Calculated properties

- (001) Ba2CuO3 surface (space group #71), 19.5 Å thick film: DFT (PBEsol) vacuum work function 1.70 eV
- HfTiN (space group Pmn21), (100) surface, 7.9 Å film: DFT (PBE) vacuum work function 3.22 eV
- (11-20) RuPt surface (space group #187), 6.8 Å thick film: DFT (PBEsol) vacuum work function 5.11 eV
- (10-10) ZrOs2 surface (space group #194), 9.0 Å thick film: DFT-LDA vacuum work function 3.72 eV
- ScNbSe6, two-dimensional (2D) nanosheet: DFT (PBEsol) (remark: doubtful) vacuum work function 5.39 eV
- (010) HfTiSi4 surface (space group #38), 7.2 Å thick film: DFT (PBE) vacuum work function 4.53 eV
- TaWSe4 (space group #12), two-dimensional (2D) nanosheet, 1L nanosheet: r2SCAN+rVV10 vacuum work function 5.47 eV
- TiNbO4 (space group Cmmm), (100) surface, 10.0 Å film: optB88-vdW vacuum work function 5.14 eV
- (111) Mg3Sn surface (space group #221), 7.7 Å thick film: DFT (PBEsol) vacuum work function 3.85 eV
- WC-type TaC (space group P-6m2), (11-20) surface, 7.6 Å film: DFT (PBE) vacuum work function 4.04 eV; vs observed: TaC (Fm-3m): work function 4.38 eV
- IrO2 (space group P42/mnm), (100) surface, 6.7 Å film: vdW-DF-cx vacuum work function 6.32 eV
- (001) TiGeSi surface (space group #15), 6.5 Å thick film: r2SCAN meta-GGA vacuum work function 3.92 eV